At the DFT-r2SCAN level, MgHf$_2$N$_3$ (Pnma) shows a formation energy of -1.77 eV/atom. According to Boltzmann equation in PET-OMat, on a structure that the potential relaxed and DFT didn't, CrF$_2$ (P4$_2$/mnm) (temperature: 300) (remark: without scattering by spins) has a lattice thermal conductivity along b at 300 K by the Boltzmann equation in a learned potential of 2.61 W/(m K) and a lattice thermal conductivity along c at 300 K by the Boltzmann equation in a learned potential of 16.07 W/(m K). According to DFT-r2SCAN, Mg$_2$CdV$_2$O$_8$ (P2$_1$/c) (temperature: 300) has a lattice thermal conductivity in its best direction at 300 K by the Boltzmann equation in r2SCAN of 1.54 W/(m K), a mean lattice thermal conductivity with one isotope of each element at 300 K by the Boltzmann equation in r2SCAN of 1.29 W/(m K), a share of the heat-carrying phonons' scattering that is by four-phonon collisions at 300 K by the Boltzmann equation in r2SCAN of 24.2 %, a free path beyond which half of the heat is carried at 300 K by the Boltzmann equation in r2SCAN of 1.0 nm, a lattice thermal conductivity along a at 300 K by the Boltzmann equation in r2SCAN of 1.18 W/(m K) and a lattice thermal conductivity along b at 300 K by the Boltzmann equation in r2SCAN of 1.17 W/(m K). According to r2SCAN+rVV10, a (001) slab of Ba$_2$Bi$_6$O$_8$Se$_3$ (P-4m2) (differently terminated) has a surface energy of 0.69 J/m2. According to DFT-r2SCAN, Ca$_3$YMg$_2$C$_6$P$_4$ (P3m1) has a shear modulus of 53 GPa and a Young's modulus of 132 GPa. According to DFT-r2SCAN, Ta$_9$WRe$_3$Ru$_2$ (I4mm) has a bulk modulus of 267 GPa. At the DFT (LDA) level, B₄PrRu₄ (P4₂/n) shows a density of 8.94 g/cm³, an energy above competing phases of 4 meV/atom and a states at Fermi level of 0.75 per eV per atom. At the r2SCAN+rVV10 level, Hg$_3$ZnS$_4$ (I-42m) shows a shear modulus of 17 GPa and a Young's modulus of 47 GPa. According to AMSET without the carriers' screening of phonons (r2SCAN's bands fitted to HSE06's, with spin-orbit coupling), BaCu2O2 (I41/amd) (temperature: 900, bands: hse06, carriers: electrons, doping: 19) has a mobility of electrons at 900 K by AMSET of 8 cm²/(V s), a mobility of electrons at 900 K by AMSET along the second-best axis of 10 cm²/(V s), a share of polar phonons in the pure crystal's scattering of electrons at 900 K of 99 %, a rate at which polar phonons scatter electrons in the pure crystal at 900 K of 510.5 per ps, a mobility with 10¹⁹ electrons per cm³ at 900 K by AMSET of 8 cm²/(V s) and a conductivity with 10¹⁹ electrons per cm³ at 900 K by AMSET of 13 S/cm. According to DFT-r2SCAN, BaRu$_3$O$_6$ (Cmcm) has a shear modulus of 32 GPa and a Young's modulus of 86 GPa. At the r2SCAN+rVV10 level, the (110) surface of SiCF8 (P-43m) shows a surface energy of 0.07 J/m2. According to DFT-r2SCAN, NiBe (Pm-3m) has a net magnetic moment of 0.00 μB/atom. At the DFT-r2SCAN level, the (10-11) surface of PtBe4Al (P-6m2) shows a surface energy of 1.83 J/m2. According to DFT-r2SCAN, a (100) slab of Ga$_2$Te (P4$_2$/ncm) has a surface energy of 0.62 J/m2. At the DFT-r2SCAN level, LuNiZnSi$_2$ (I-4m2) shows a volume of 15.1 Å³/atom. At the DFT-r2SCAN level, kesterite Cu$_2$ZnSiSe$_4$ (temperature: 300) shows a lattice thermal conductivity along c at 300 K by the Boltzmann equation in r2SCAN of 5.15 W/(m K). At the DFT-r2SCAN level, Al8Ti8Ta5Nb3O48 (Cm) shows a net magnetic moment of 0.00 μB/atom. At the DFT-r2SCAN level, TaCrGe (P-62m) shows a mean ε2 of the transitions between bands from 800 to 2500 nm of 30.9, a mean absorption of a small sphere in water from 700 to 1350 nm of 3.9 μm² per μm³ and a mean absorption of a small sphere in water from 400 to 700 nm of 11.2 μm² per μm³. At the DFT-r2SCAN level, Hg$_2$Sb$_2$O$_7$ (C2/c) shows a volume of 12.8 Å³/atom. At the DFT-HSE06 level, MgAl$_2$SiAs$_4$ (I-4) shows a calculated band gap of 1.80 eV. At the DFT-HSE06 level, ZnSb2O6 (P42/mnm) (temperature: 300) shows a lattice thermal conductivity in its best direction at 300 K by the Boltzmann equation in HSE06 of 20.06 W/(m K), a mean lattice thermal conductivity with one isotope of each element at 300 K by the Boltzmann equation in HSE06 of 20.39 W/(m K), a share of the heat-carrying phonons' scattering that is by four-phonon collisions at 300 K by the Boltzmann equation in HSE06 of 5.7 %, a free path beyond which half of the heat is carried at 300 K by the Boltzmann equation in HSE06 of 72.6 nm, a lattice thermal conductivity along a at 300 K by the Boltzmann equation in HSE06 of 19.74 W/(m K) and a lattice thermal conductivity along b at 300 K by the Boltzmann equation in HSE06 of 19.74 W/(m K). According to DFT-r2SCAN, β-Si$_3$N$_4$ (temperature: 300) has a lattice thermal conductivity in its best direction at 300 K by the Boltzmann equation in r2SCAN of 318.51 W/(m K), a mean lattice thermal conductivity with one isotope of each element at 300 K by the Boltzmann equation in r2SCAN of 204.62 W/(m K), a share of the heat-carrying phonons' scattering that is by four-phonon collisions at 300 K by the Boltzmann equation in r2SCAN of 1.8 %, a free path beyond which half of the heat is carried at 300 K by the Boltzmann equation in r2SCAN of 234.7 nm, a lattice thermal conductivity along a at 300 K by the Boltzmann equation in r2SCAN of 132.48 W/(m K) and a lattice thermal conductivity along b at 300 K by the Boltzmann equation in r2SCAN of 132.48 W/(m K). As measured, it has a thermal conductivity of 69 W/(m K) (in the basal plane, 300 K). At the DFT-r2SCAN level, YCu$_3$Be$_2$ (P6/mmm) shows a volume of 13.3 Å³/atom. According to DFT-r2SCAN, L10 MnIr has a bulk modulus of 225 GPa. At the Boltzmann transport at a constant relaxation time (r2SCAN's bands fitted to HSE06's, with spin-orbit coupling) level, alpha-Li$_3$N shows a conductivity mass with 10²¹ holes per cm³ at 600 K of 1.48 mₑ, a Seebeck coefficient with 10²¹ holes per cm³ at 600 K from the bands alone of 148 μV/K, a ratio of the best axis's peak power factor with electrons at 600 K to the worst axis's at that doping of 1.4, a ratio of the best axis's peak power factor with holes at 600 K to the worst axis's at that doping of 9.5, a complexity factor with 10²¹ electrons per cm³ at 600 K of 3.8 and a complexity factor with 10²¹ holes per cm³ at 600 K of 2.9. According to DFT-r2SCAN, BeGeP$_2$ (P-4m2) has a shear modulus of 71 GPa and a Young's modulus of 170 GPa. At the strained cells' levels (r2SCAN, without spin-orbit coupling) level, Sr2HfSe4 (Pbam) (temperature: 900, bands: hse06, carriers: electrons, doping: 19) shows an electrons' deformation potential of 2.1 eV. According to DFT-r2SCAN, Sr2AgInAsPH2 (R3m) has a density of 4.78 g/cm³, an energy above competing phases of 78 meV/atom and a cohesive energy of 3.11 eV/atom. According to Boltzmann transport at a constant relaxation time (r2SCAN's bands fitted to HSE06's, with spin-orbit coupling), Li$_3$Ti$_5$Co$_3$Ni$_2$Ge$_5$ (I-4m2) (temperature: 600, bands: hse06, doping: 21) has a Seebeck coefficient with 10²¹ electrons per cm³ at 600 K from the bands alone of -104 μV/K, a conductivity mass with 10²¹ electrons per cm³ at 600 K of 1.63 mₑ, a complexity factor with 10²¹ electrons per cm³ at 600 K of 1.2, a peak power factor with electrons at 600 K for 10 fs of 21.6 μW/(cm K²), a peak power factor with electrons at 600 K for 10 fs along the best axis of 32.4 μW/(cm K²) and a ratio of the best axis's peak power factor with electrons at 600 K to the worst axis's at that doping of 217.3. At the Boltzmann equation in r2SCAN level, ZnBe$_3$O$_4$ (I-42m) (temperature: 300, grain: 20) shows a mean lattice thermal conductivity at 300 K by the Boltzmann equation in r2SCAN of 39.44 W/(m K), a lattice thermal conductivity in its worst direction at 300 K by the Boltzmann equation in r2SCAN of 38.77 W/(m K), a ratio of the best direction's lattice thermal conductivity to the worst's at 300 K by the Boltzmann equation in r2SCAN of 1.05, a mean width of the phonons, as a share of their frequency, at 300 K by the Boltzmann equation in r2SCAN of 0.56 %, a share of the lattice thermal conductivity that is tunnelling between modes at 300 K by the Boltzmann equation in r2SCAN of 0.78 % and a mean lattice thermal conductivity in r2SCAN at 300 K in grains of 20 nm of 10.8 W/(m K). At the DFT-HSE06 level, CaInF3 (R3m) shows a calculated least direct gap of 4.37 eV. At the DFT-HSE06 level, Be2Ga4Sn2SiO14 (P31) shows a calculated band gap of 4.44 eV.